Computed values

WC gives chalcopyrite magnesium germanium arsenide an average volume per atom of 25 Å3/atom.
In the lab, C38H40Cl6N6O2S2 (P-1) at ambient pressure shows a volume of 11.05 Å³/atom (173 K, diffraction). rVV10 gives triclinic C38H40Cl6N6O2S2 (#2) (0.5 GPa) an average volume per atom of 10 Å3/atom.
DFT-PBEsol predicts that rhombohedral BiIn2Se (#166) has an average volume per atom of 27 Å3/atom.
DFT-PBEsol predicts that trigonal Al3Ni2Ru (#164) ((11-20) biaxial strain, ε = +1.5%) has an average volume per atom of 12 Å3/atom.
DFT-r2SCAN predicts that hexagonal cobalt carbodiimide (CoCN2) (#194) has an average volume per atom of 9 Å3/atom.
DFT-HSE06 gives rhombohedral InCd2SbO6 (#146) (+1.5% uniaxial deformation along [0001]) an average volume per atom of 13 Å3/atom.
DFT-r2SCAN gives orthorhombic MoBa3N3 (#63) an average volume per atom of 22 Å3/atom.
PBEsol+D3(BJ) predicts that tetragonal SnHgCu2S4 (#121) has an average volume per atom of 21 Å3/atom.
PET-OMat-S (machine-learned potential) gives rhombohedral NiCrF6 (#148) ((0001) biaxial strain, ε = -1%) an average volume per atom of 13 Å3/atom.
DFT-PBEsol predicts that Ni3Ge4 (R-3m) has an average volume per atom of 14 Å3/atom.
TPSS predicts that cubic Ag3Pt (#221) (8 GPa) has an average volume per atom of 16 Å3/atom.
DFT-PBEsol predicts that rhombohedral Cu8Ag (#148) has an average volume per atom of 12 Å3/atom.
SG4 predicts that monoclinic Al5PtNi2Co2 (#10) has an average volume per atom of 12 Å3/atom.
DFT-r2SCAN gives monoclinic AuV2 (#12) ((100) biaxial strain, ε = +0.5%) an average volume per atom of 15 Å3/atom.
DFT-PBEsol predicts that cubic ordered Mg0.25Zn0.75Po (#215) has an average volume per atom of 32 Å3/atom.
Experimentally, BaGa2B2O7 (Cmcm) has a volume of 12.36 Å³/atom (diffraction). MACE-MPA-0 (machine-learned potential) predicts that BaGa2B2O7 (Cmcm) has an average volume per atom of 13 Å3/atom.